We ran DFT (PBEsol) on Nb4Pt3P8 [P-4m2] (remark: doubtful: it includes the strain energy of another functional's geometry) and found that its formation energy is -0.5 eV/atom.
In experiments on unstrained TiO2 (anatase, I41/amd), the smallest direct gap is 3.98 eV (experiment quoted from earlier work). We ran GW (G₀W₀@PBEsol) on anatase TiO$_{2}$ [I4$_{1}$/amd] (+1.5% isotropic strain within the (001) plane) and found that its theoretical smallest direct gap is 3.952 eV.
When Li$_{2}$SO$_{3}$ [Cc] is calculated with DFT-LDA, the density is 2.599 g/cm³, the mean distance to the nearest neighbour is 1.660 Å, the lattice constant a is 5.046 Å, the lattice constant b is 8.737 Å, the lattice constant c is 5.700 Å and the β of the conventional cell is 107.2 °.
When NiCoGeSi [Pmm2] (-2.25% strain applied along the [100] axis) is calculated with DFT (PBEsol), the longest distance from Ge to its first shell of neighbours is 2.864 Å and the mean transverse strain is 0.860 %.
When NaH4N3C3O4 [P-1] (-1% uniaxial strain along [001]) is calculated with PET-MAD-S 1.6+D3(BJ) (machine-learned potential), the energy relative to the unstrained cell is 0.223 meV/atom and the uniaxial stress, positive in tension is -0.837 GPa.
We ran DFT (PBEsol) on MoCrN$_{2}$ [Cm] (+1.2% isotropic strain within the (100) plane) (remark: doubtful: the cells may differ in a second way, such as a distortion that only some of them made, so their differences needn't come from the stated change) and found that its density of states within about 0.4 eV of the Fermi level is 0.545 states/eV per atom and its energy relative to the unstrained cell is 4.489 meV/atom.
We ran MACE-MPA-0 (machine-learned potential) on Hf$_{2}$TaBa$_{3}$O$_{9}$ [P4/mmm] and found that its formation energy is -3.4 eV/atom.
When Zn$_{3}$Ti [Pm-3m] (at the lattice parameters of VZn$_{3}$) is calculated with DFT (PBEsol), the bulk modulus is 159 GPa.